Within HSE06, Lu2Si2O7 in C2/m is found to have a calculated direct band gap of 6.536 eV. Measurements on it find an optical gap of 7.15 eV (10 K, exciton peak in synchrotron VUV luminescence excitation).
Within HSE06, CuNiSb in F-43m, cubic is found to have a mean atomic volume of 16.1 A^3/atom.
Within HSE06, IrSbS in P213, cubic (with the lattice vectors of CoSbS) is found to have a calculated direct band gap of 2.377 eV.
ordered CaIn1.5Ga0.5Te4 in Pm, monoclinic (+1.2% equibiaxial strain in (010)) was studied in PBEsol, where its mean atomic volume equals 32.8 A^3/atom.
Pb2SiGe2C in P3m1, trigonal was studied in PBEsol, where its elastic Debye temperature θ_D equals 230.5 K.
SrLiO2 in P4/mmm, tetragonal was studied in PBEsol, where its softest optical mode frequency at q = 0 (negative if unstable) equals 202.4 cm-1.
TiNbCuAl3 in R3m was studied in PBEsol, where its calculated band gap E_g equals 0.00 eV.
antifluorite Be2Si was studied in vdW-DF2, where its DOS near E_F (about ±0.2 eV) equals 0.126 states/eV per atom.
RbKNaTiOF5 in Imm2, orthorhombic was studied in AM05, where its mean atomic volume equals 15.4 A^3/atom.
Within HSE06, RhAgCu2 in Pmm2, orthorhombic is found to have a softest optical mode frequency at q = 0 (negative if unstable) of 73.73 cm-1.
Within vdW-DF3-opt2, TaIr in Pnma is found to have a DOS near E_F (about ±0.2 eV) of 0.478 states/eV per atom.
NiSnSb in R-3m, rhombohedral was studied in PET-OMat-S (machine-learned potential), where its mean atomic volume equals 21.3 A^3/atom.
Within HSE06, Ni2ZnSb in Fm-3m, cubic is found to have a compression modulus of 135 GPa.
Within PBEsol, Ba2ZnMoO6 in Fm-3m, cubic is found to have a Hill-averaged shear modulus G_H of 63.35 GPa, an isotropic Young's modulus in the Voigt–Reuss–Hill (VRH) scheme of 165.4 GPa, an elastic stiffness coefficient c11 of 198.9 GPa, an elastic stiffness coefficient c12 of 113.6 GPa and an elastic stiffness coefficient c44 of 82.57 GPa.
Within PBEsol, BaInPdCd in R3m, rhombohedral (remark: without LO-TO splitting) is found to have a highest Γ-point phonon frequency of 158 cm-1.
Within HSE06, MgPb5 in P-62m, hexagonal is found to have a DOS near E_F (about ±0.2 eV) of 0.492 states/eV per atom.
Within SCAN0, CsLi2ScBr6 in R-3 is found to have a calculated direct band gap of 5.839 eV.
Si in C2/m (+2% uniaxial strain along [100]) was studied in HSE12s, where its calculated direct band gap equals 1.124 eV. In experiments on unstrained Si (Fd-3m), the smallest direct gap is 3.4 eV (298 K, at Γ).
Within vdW-DF-cx, TiSiC2 in P63mc is found to have a m_e* of 0.36 mₑ.
Cd2Zn2STe3 in Pmm2 was studied in PBEsol, where its m_e* equals 0.08 mₑ.
Within optB88-vdW, Ba3Ti2S7 in I4/mmm, tetragonal (2 GPa) is found to have a mean atomic volume of 23.9 A^3/atom.
Within LDA, Ca5Mg3Si4 in P-43m, cubic is found to have a ΔH_f of -0.39 eV per atom.
Within PBEsol, Sr2Ca2Mg2Sb3As in Cm is found to have a compression modulus of 36 GPa.
NiB in Pnma was studied in optB88-vdW, where its DOS near E_F (about ±0.2 eV) equals 0.400 states/eV per atom.